## WMoSe2S2 (P-6m2)
r²SCAN+rVV10 results
calculated electronic band gap: 0.9 eV
lab value: WMoSe2S2 (alloy, P63/mmc): optical gap 1.74 eV (nanostructure, UV-Vis absorbance)

## K₃NbTeS₃ (Pnma)
HSE06 results
calculated electronic band gap: 2.9 eV

## AcInN₂ (Pnma)
HSE06 results
calculated electronic band gap: 1.5 eV

## Li₂ZrO₃ (Fddd)
HSE06 results
calculated electronic band gap: 5.6 eV
lab value: Li2ZrO3 (C2/c): smallest direct gap 5.5 eV (powder, UV-vis diffuse reflectance)

## AgNbMoS4 (Cmcm)
r²SCAN+rVV10 results
calculated electronic band gap: 0.4 eV

## CuIr2O6 (Cmmm)
r2SCAN results
calculated electronic band gap: 0.0 eV

## GaF₃ (P6₃/mmc)
HSE06 results
calculated electronic band gap: 7.5 eV
lab value: GaF3 (R-3c): band gap 9.8 eV

## SiHSF (Pm)
r²SCAN+rVV10 results
calculated electronic band gap: 4.6 eV

## LaAsS (Pnma)
HSE06 results
calculated electronic band gap: 0.0 eV

## CuInS2 (Cm)
HSE06 results
calculated electronic band gap: 0.8 eV
lab value: CuInS2 (chalcopyrite, I-42d): band gap 1.53 eV

## KNaBiCu4O8 (Pc)
r2SCAN results
calculated electronic band gap: 0.0 eV

## Ti8Pb3O4 (C2/m)
r2SCAN results
calculated electronic band gap: 0.0 eV

## Ca₂CoTaO₆ (P2₁/c)
HSE06 results
calculated electronic band gap: 3.8 eV

## PtTi9O20 (P21212)
HSE06 results
calculated electronic band gap: 2.8 eV

## AlAs (Pbam)
HSE06 results
calculated electronic band gap: 2.3 eV
lab value: AlAs (F-43m): band gap 2.16 eV

## ZnSeO₄ (I4̄)
r2SCAN results
calculated electronic band gap: 3.9 eV

## Tl₁₁CuPa₄F₃₂ (C2)
PBE0 results
calculated electronic band gap: 4.1 eV

## CuSc15Ge8Se32 (C2/m)
HSE06 results
calculated electronic band gap: 0.0 eV

## SiSe₂ (P2₁/c)
HSE06 results
calculated electronic band gap: 3.1 eV
lab value: SiSe2 (phase not stated): band gap 2.4 eV

## Na₈HfGe₄Se₁₂ (P2)
r2SCAN results
calculated electronic band gap: 1.9 eV

## CaBe₂N₂ (I4/mcm)
GW (G0W0 from r²SCAN) results
calculated electronic band gap: 4.3 eV

## CaB₆O₁₀ (P2₁3)
r2SCAN results
calculated electronic band gap: 6.1 eV

## BaSrSi₂N₄ (Cmc2₁)
HSE06 results
calculated electronic band gap: 4.1 eV

## Cd₄AuAl(BF₄)₄F₁₂ (P1̄)
HSE06 results
calculated electronic band gap: 3.3 eV